Calculated properties

PBE0 run on Al4N2PAs (#82) finished: calculated lowest direct bandgap = 2.987 eV
r²SCAN run on InZnAuY (#216) finished: mass per unit volume = 9.488 g/cc, average nearest-neighbor distance ⟨dNN⟩ = 2.981 angstrom, cell parameter a = 6.884 angstrom, mean bond length between the Y site and its 8 nearest neighbours = 2.981 angstrom
HSE run on GeSi5C5Sn (#156), +0.8% biaxial strain in the (0001) plane finished: volume = 12.6 Å³ per atom
r²SCAN run on Sn2Si3Ge5 (R3m), +2.25% shear strain between [0001] and [1-100] finished: lowest optical-branch frequency at the BZ center (negative for an imaginary mode) = 39.66 cm⁻¹
r²SCAN run on GaNiAu2 (#123) finished: elastic stiffness constant C13 = 149.6 GPa, elastic stiffness constant C33 = 179.6 GPa, elastic stiffness constant C44 = 55.93 GPa, νH = 0.405, longitudinal sound velocity vl (polycrystalline) = 3.733 km s⁻¹, transverse elastic wave velocity in the polycrystal = 1.490 km s⁻¹
r2SCAN+rVV10 run on CaB2SnO6 (#167) finished: volume = 11.0 Å³ per atom; vs expt.: CaB2SnO6 (R-3): volume 10.96 Å³/atom (diffraction)
r²SCAN run on InKCl3 (#146), -1% biaxial strain in the (0001) plane finished: static εr = 9.4
MACE-MPA-0+D3(BJ) (machine-learned potential) run on Ga5In2As7 (#160) (remark: without LO-TO splitting) finished: highest-frequency Γ mode without LO–TO splitting = 260 cm⁻¹
MACE-MPA-0 (machine-learned potential) run on Zn2Rb2OSeS (#8) finished: transverse elastic wave velocity in the polycrystal = 1.708 km s⁻¹, Debye temperature from elastic wave velocities = 195.8 K
r²SCAN run on delta′-NbN (#194) finished: volume = 10.7 Å³ per atom; vs expt.: volume 10.55 Å³/atom (diffraction)
rSCAN run on PdCsCl3 (#12) (remark: doubtful: it includes the strain energy of another functional's geometry) finished: formation energy = -1.30 eV per atom
r²SCAN run on V3TaHf2N6 (#155), on the lattice of Hf2TaNb3N6 (remark: doubtful) finished: bulk resistivity at room temperature = 164.1 μΩ-cm
B3PW91 run on HgCsF (#129) finished: calculated band gap Eg = 1.79 eV
r²SCAN run on MgCaSi (#129) finished: formation energy = -0.48 eV per atom
HSE run on TaTi2ZrN4 (#10) finished: calculated band gap Eg = 0.00 eV
HSE run on Ir2Si (P-62m) finished: density of states within about 0.2 eV of the Fermi energy = 0.580 states/eV per atom
r2SCAN+SOC run on Rb5HBr3F (#8) finished: volume = 34.8 Å³ per atom
PBEsol+DMFT run on Al3Rh (#63) finished: largest persistent d-electron local moment in the paramagnet = 0.000 μ_B, max. instantaneous d moment = 1.121 μ_B, m*/m_band = 1.029
r²SCAN run on SrSiNb2O8 (#12) finished: lowest optical-branch frequency at the BZ center (negative for an imaginary mode) = 60.66 cm⁻¹
HSE run on HgSiPH (#156) finished: calculated band gap Eg = 1.38 eV
MS-PBEl run on RhFeBaP2 (#119) finished: density of states within about 0.2 eV of the Fermi energy = 0.358 states/eV per atom
r²SCAN run on Rb4H3I (#221) finished: calculated band gap Eg = 3.24 eV
r2SCAN+rVV10 run on Ge4TeSSe6 (#156) finished: bulk modulus B = 35 GPa
GGA-PBEsol run on YScInN3 (Imm2) finished: bulk modulus B = 182 GPa
TM run on TiAgB (Cmcm), +2.4% biaxial strain in the (100) plane finished: calculated band gap Eg = 0.00 eV
HSE run on Al2PtIr (#225) (remark: doubtful: the cell is unstable against strain in DFT) finished: elastic stiffness constant C11 = 48.47 GPa, elastic stiffness constant C12 = 311.7 GPa, elastic stiffness constant C44 = 110.5 GPa
r²SCAN run on AgP2 (#14) finished: volume = 18.9 Å³ per atom; vs expt.: volume 18.76 Å³/atom (diffraction)
r2SCAN+D3(BJ) run on cinnabar (HgS) (#154) finished: lowest optical-branch frequency at the BZ center (negative for an imaginary mode) = 35.79 cm⁻¹
r2SCAN+SOC run on Nb2W3C2N3 (P3m1) finished: volume = 10.6 Å³ per atom
r²SCAN run on NiRh3Ca2 (#166), +2% uniaxial strain along [1-100] finished: average transverse strain = -0.622 %
GGA-PBEsol run on Ga3B2As5 (#119) finished: formation energy = -0.04 eV per atom
GGA-PBEsol run on Ga2In2S5Se (#5) (remark: without LO-TO splitting) finished: highest-frequency Γ mode without LO–TO splitting = 342 cm⁻¹